{"formula": "MgZn2O3", "sg": "Immm", "xc": "DFT (r2SCAN)", "enthalpy of formation [eV atom⁻¹]": -2.02}
{"formula": "tetragonal Ti3AlN5", "sg": "I-4m2", "xc": "DFT (r2SCAN)", "enthalpy of formation [eV atom⁻¹]": -1.50}
{"formula": "monoclinic FeCa2N3", "sg": "C2/c", "xc": "DFT (r2SCAN)", "enthalpy of formation [eV atom⁻¹]": -0.75}
{"formula": "monoclinic Fe3CrAs3", "sg": "P21/m", "xc": "r²SCAN+rVV10", "enthalpy of formation [eV atom⁻¹]": -0.12}
{"formula": "tetragonal Al2SeO6", "sg": "P42/mnm", "xc": "hybrid DFT (HSE06)", "enthalpy of formation [eV atom⁻¹]": -1.95}
{"formula": "BaLaNbVO6", "sg": "R-3", "xc": "hybrid DFT (HSE06)", "enthalpy of formation [eV atom⁻¹]": -3.08}
{"formula": "orthorhombic Ti2Si5", "sg": "Pmma", "xc": "DFT (r2SCAN)", "enthalpy of formation [eV atom⁻¹]": -0.41}
{"formula": "monoclinic Co2Sb2Se5", "sg": "P21/m", "xc": "r²SCAN+rVV10", "enthalpy of formation [eV atom⁻¹]": -0.29}
{"formula": "cubic AlMnNa2H6", "sg": "Fm-3m", "xc": "DFT (r2SCAN)", "enthalpy of formation [eV atom⁻¹]": -0.04}
{"formula": "hexagonal WV3N4", "sg": "P-6m2", "xc": "DFT (r2SCAN)", "enthalpy of formation [eV atom⁻¹]": -1.12}
{"formula": "cubic Zn2PtSc", "sg": "Fm-3m", "xc": "DFT (r2SCAN)", "enthalpy of formation [eV atom⁻¹]": -0.73}
{"formula": "MnRu3Si4", "sg": "R3", "xc": "DFT (PBEsol)", "enthalpy of formation [eV atom⁻¹]": -0.64}
{"formula": "tetragonal Ga2ZnSe4", "sg": "P-42c", "xc": "hybrid DFT (HSE06)", "enthalpy of formation [eV atom⁻¹]": -0.77}
{"formula": "MgCu2", "sg": "Fd-3m", "experiment": "formation enthalpy -35 kJ/mol (by solution calorimetry in liquid aluminium)", "xc": "DFT (r2SCAN)", "enthalpy of formation [eV atom⁻¹]": -0.13}
{"formula": "rhombohedral Co3Mg3Sc2", "sg": "R-3m", "xc": "DFT (r2SCAN)", "enthalpy of formation [eV atom⁻¹]": -0.14}
{"formula": "hexagonal GdBrCl", "sg": "P63mc", "xc": "r²SCAN+rVV10", "enthalpy of formation [eV atom⁻¹]": -2.19}
{"formula": "monoclinic Sc3S4", "sg": "C2/m", "xc": "DFT (r2SCAN)", "enthalpy of formation [eV atom⁻¹]": -2.17}
{"formula": "Sc3Zr3CoSb2", "sg": "P-62m", "xc": "DFT (PBEsol)", "enthalpy of formation [eV atom⁻¹]": -0.62}
{"formula": "CO", "sg": "P213", "xc": "r²SCAN+rVV10", "enthalpy of formation [eV atom⁻¹]": -0.35}
{"formula": "triclinic TiNpMgO6", "sg": "P-1", "xc": "DFT (r2SCAN)", "enthalpy of formation [eV atom⁻¹]": -3.12}
{"formula": "monoclinic Al2ZnB2ON4", "sg": "P21", "xc": "DFT (r2SCAN)", "enthalpy of formation [eV atom⁻¹]": -1.50}
{"formula": "monoclinic Mn2GeTaSe6", "sg": "Pm", "xc": "r²SCAN+rVV10", "enthalpy of formation [eV atom⁻¹]": -0.71}
{"formula": "trigonal InGeSb", "sg": "P3", "xc": "r²SCAN+rVV10", "enthalpy of formation [eV atom⁻¹]": -0.09}
{"formula": "Au5BO4", "sg": "P2/c", "xc": "DFT (r2SCAN)", "enthalpy of formation [eV atom⁻¹]": -0.63}
{"formula": "monoclinic Hf3GaN5", "sg": "C2/m", "xc": "DFT (r2SCAN)", "enthalpy of formation [eV atom⁻¹]": -1.51}
{"formula": "orthorhombic ZnAgBaO3", "sg": "Amm2", "xc": "DFT (r2SCAN)", "enthalpy of formation [eV atom⁻¹]": -1.57}
{"formula": "monoclinic MgGeO4H2", "sg": "Pm", "xc": "HSE06+D3", "enthalpy of formation [eV atom⁻¹]": -1.82}
{"formula": "monoclinic FeNiHTeO6", "sg": "P21", "xc": "r²SCAN+U", "enthalpy of formation [eV atom⁻¹]": -1.33}
{"formula": "triclinic Cu2GeO5", "sg": "P1", "xc": "DFT (r2SCAN)", "enthalpy of formation [eV atom⁻¹]": -1.03}
{"formula": "ZnSnP2", "sg": "P-4m2", "experiment": "ZnSnP2 (I-42d): formation enthalpy -86.6 kJ/mol", "xc": "DFT (r2SCAN)", "enthalpy of formation [eV atom⁻¹]": -0.27}
{"formula": "tetragonal VInNdN3", "sg": "P4/mmm", "xc": "DFT (r2SCAN)", "enthalpy of formation [eV atom⁻¹]": -0.93}
{"formula": "monoclinic IrLuO4", "sg": "P21/c", "xc": "DFT (r2SCAN)", "enthalpy of formation [eV atom⁻¹]": -2.05}